Simulation summary

MS2 run on zinc blende GaAs finished: longitudinal speed of sound = 5.01 km/s, transverse speed of sound = 2.98 km/s, Debye temperature = 345 K [lab value: longitudinal speed of sound = 5150 m/s, transverse speed of sound = 3.35 km/s (single crystal, 300 K, piezoelectrically active shear mode), Debye temperature = 345 K (cubic, 300 K)]
HSEsol run on T′-Nd2CuO4 (remark: 4f levels left out) finished: calculated least direct gap = 2.70 eV
HSEsol run on Li2Pd3B (No. 212) finished: volume = 12.6 Å³ per atom [lab value: volume = 12.83 Å³/atom (diffraction)]
r2SCAN+D3 run on CuCrO2 (R-3m) (remark: with HSE06's ε∞) finished: highest phonon at Γ with LO-TO splitting = 779 cm⁻¹
B3LYP run on LiOH (P4/nmm) finished: calculated band gap = 5.98 eV
AM05 run on β-pyrochlore CsOs2O6 finished: net magnetic moment = 0.00 μB per atom
BEEF-vdW run on InTe (Fm-3m) finished: lattice constant a = 6.367 Å [lab value: a = 6.154 Å]
SCAN run on Cd2SiO4 (Fddd) finished: volume = 12.4 Å³ per atom
r2SCAN+D3 run on cotunnite (PbCl2) (Pnma) finished: lattice constant a = 7.594 Å, lattice constant b = 4.527 Å, lattice constant c = 9.080 Å [lab value: a = 7.608, b = 4.525, c = 9.03 Å (diffraction, on the paper's own axes)]
revPBE+D3 run on FeSO4 (No. 62) (remark: D3 may have made this false) finished: lattice constant a = 8.775 Å, lattice constant b = 6.803 Å, lattice constant c = 4.822 Å [lab value: a = 8.704, b = 6.801, c = 4.787 Å (293 K, diffraction, on the paper's own axes)]
LAK run on Li2B4O7 (No. 110) finished: formation energy = -2.56 eV per atom [lab value: formation enthalpy = -804 kcal/mol (298 K)]
DFT-PBEsol run on wolframite-type MgWO4 (P2/c) finished: volume = 10.9 Å³ per atom [lab value: volume = 11.00 Å³/atom (diffraction)]
r2SCAN+rVV10 run on CsSbSe2 (No. 14) finished: calculated band gap = 1.54 eV
revPBE run on chalcopyrite CuInS2 (No. 122) finished: lattice constant a = 5.627 Å, lattice constant c = 11.337 Å [lab value: a = 5.51, c = 11.05 Å (roquesite)]
revTPSS run on rhombohedral CsGeCl3 (R3m) finished: calculated least direct gap = 2.30 eV
DFT-PBEsol run on NaCl-type CsF finished: volume = 26.4 Å³ per atom [lab value: volume = 27.11 Å³/atom (diffraction)]